First-principles data

With LDA+U, we obtain for MgCu2SnSe3Te [No. 8] a volume of 24.2 Å³/atom. Calculations on LaZn2GaAl [Imm2] with DFT (PBEsol) yield a volume of 19.1 Å³/atom. Calculations on CaZn2In [No. 225] with WC yield a volume of 19.8 Å³/atom. With N12, we obtain for B2Al4P5As [No. 156] (+1.5% biaxial strain parallel to (0001)) a volume of 17.7 Å³/atom. With AM05, we obtain for Ba4AsBr5 [Immm] a volume of 40.1 Å³/atom. With MACE-MPA-0 (machine-learned potential), we obtain for TiAuGa2 [No. 123] a volume of 16.1 Å³/atom. Calculations on La2Pt2Hg [Immm] with DFT (PBEsol) yield a volume of 23.2 Å³/atom. When PbTiO3 (P4mm) is measured, the volume is 12.68 Å³/atom (298 K, diffraction). Calculations on tetragonal PbTiO3 [P4mm] with r2SCAN meta-GGA yield a volume of 13.2 Å³/atom. Calculations on MgZrAuAg [No. 216] with DFT-LDA yield a volume of 17.8 Å³/atom. Calculations on CaZn4Se4Te [No. 44] with PET-MAD-S 1.6 (machine-learned potential) yield a volume of 26.1 Å³/atom. Calculations on GaB2NP2 [No. 156] with PET-OMAD-S (machine-learned potential) yield a volume of 11.7 Å³/atom. As measured, NiGe (Pnma) has a volume of 13.40 Å³/atom (diffraction). Calculations on NiGe [P4/nmm] with SevenNet-l3i5 (machine-learned potential) yield a volume of 13.3 Å³/atom. Calculations on WMoSn [No. 139] with HSE12s yield a volume of 18.4 Å³/atom. With optB86b-vdW, we obtain for V2Pt3 [I4/mmm] a volume of 14.3 Å³/atom. Calculations on Lu4PAsBi2 [No. 10] with PET-OMat-S (machine-learned potential) yield a volume of 25.9 Å³/atom. Calculations on LaY3Pd4O10 [Pm] (-1.2% biaxial strain in the (001) plane) with r2SCAN meta-GGA yield a volume of 12.7 Å³/atom. With r2SCAN meta-GGA, we obtain for Cu2GeSTe2 [No. 44] (uniaxial [001] strain of +3%) a volume of 24.0 Å³/atom. Experiment gives SnS (Pnma) a volume of 24.19 Å³/atom (diffraction). Calculations on alpha-tin monosulfide [No. 62] with DFT (PBEsol) (remark: doubtful: it relaxed to a cell whose proportions differ from the given one's by over 8%) yield a volume of 23.4 Å³/atom. With r²SCAN+D4, we obtain for barium thioaluminate (BaAl2S4) [No. 66] a volume of 25.4 Å³/atom. With DFT (PBEsol), we obtain for ordered ScTe0.5Se0.5 [No. 187] (uniaxial [0001] strain of +1.5%) a volume of 22.2 Å³/atom. Calculations on YSc2InN4 [No. 119] with DFT (PBEsol) yield a volume of 12.3 Å³/atom. With DFT (PBEsol), we obtain for CuAlSeS [Pm] a volume of 23.6 Å³/atom. Calculations on FrAu2CuS2 [No. 12] with DFT (PBEsol) yield a volume of 28.9 Å³/atom. Calculations on MgAuZn2 [No. 139] with r2SCAN meta-GGA yield a volume of 15.7 Å³/atom. With DFT (PBEsol), we obtain for NbAgCo4 [No. 216] a volume of 12.2 Å³/atom. With BEEF-vdW, we obtain for NiIn6 [P4/mmm] a volume of 25.4 Å³/atom. With HSE06 hybrid DFT, we obtain for CdTiTeO6 [No. 149] a volume of 12.4 Å³/atom. Calculations on Pt6AuBi [Fm-3m] with SCAN+rVV10 yield a volume of 16.1 Å³/atom. Calculations on Mg2Sb2SeS3I2 [Cm] with vdW-DF yield a volume of 28.6 Å³/atom. With vdW-DF3-opt2, we obtain for In2Al2SbAs3 [P-4m2] a volume of 27.3 Å³/atom. Calculations on MgMnO2 [No. 123] with DFT (PBEsol) (remark: not the ground state) yield a volume of 9.9 Å³/atom. Calculations on Na2ZnSiS2Se2 [No. 42] with HSE06 hybrid DFT yield a volume of 24.5 Å³/atom.